Computed values

PBE gives MoC/HfO2 (2.1 nm)/SiO2 (0.7 nm) gate stack with 3 vacancies in the oxygen plane, 4 vacancies in the contact plane and 3 N in the second plane a work of separation of 7.51 J/m². r²SCAN predicts that Be2La2SiO7 in P21, No. 4 has a volume of 12.0 Å³/atom. r²SCAN+rVV10 predicts that a (110)-oriented CoThSi surface in I41md, No. 109 has a work function of 3.44 eV. VASP (PBEsol) predicts that WSe2 (dopant: Nb, doping density: 10^20.7/cm³, growth: 1100 °C at anion share 0.85) has a log10 of the holes per cm³ of 20.70, a log10 of the solubility per cm³ of 21.11 and a supersaturation of -0.286 eV. r²SCAN+rVV10 gives La(CN)3 in Fm-3m a density of 1.38 g/cm³, an energy above competing phases of 624 meV/atom and a cohesive energy of 6.09 eV/atom. r²SCAN predicts that Rb4MgCdO4 in I222 has a density of 4.49 g/cm³, an energy above competing phases of 26 meV/atom and a cohesive energy of 3.24 eV/atom. r²SCAN gives CaBaRb2F6 in P21, No. 4 a net moment of 0.00 μB/atom. PBE gives cubic Laves phase Os2Th a net moment of 0.00 μB/atom. r²SCAN predicts that orthorhombic FeMnP has a density of 6.78 g/cm³, an energy above competing phases of 36 meV/atom, a cohesive energy of 4.26 eV/atom and a states at Fermi level of 0.19 per eV per atom. r²SCAN+rVV10 gives LuTe2 in P-3m1, No. 164 a density of 7.27 g/cm³, an energy above competing phases of 204 meV/atom, a cohesive energy of 4.29 eV/atom and a states at Fermi level of 0.71 per eV per atom. r²SCAN+rVV10 gives 2H delafossite copper gallium oxide a volume of 10.8 Å³/atom. When CuGaO2 (R-3m) is measured, the volume is 11.32 Å³/atom (diffraction). VASP (PBEsol with hybrid band edges) predicts that Si, doped with 10^20.22 cm⁻³ Ga, grown at 1200 °C has a log10 of the holes per cm³ of 20.22, an acceptor level of 0.0431 eV and a supersaturation of 0.107 eV.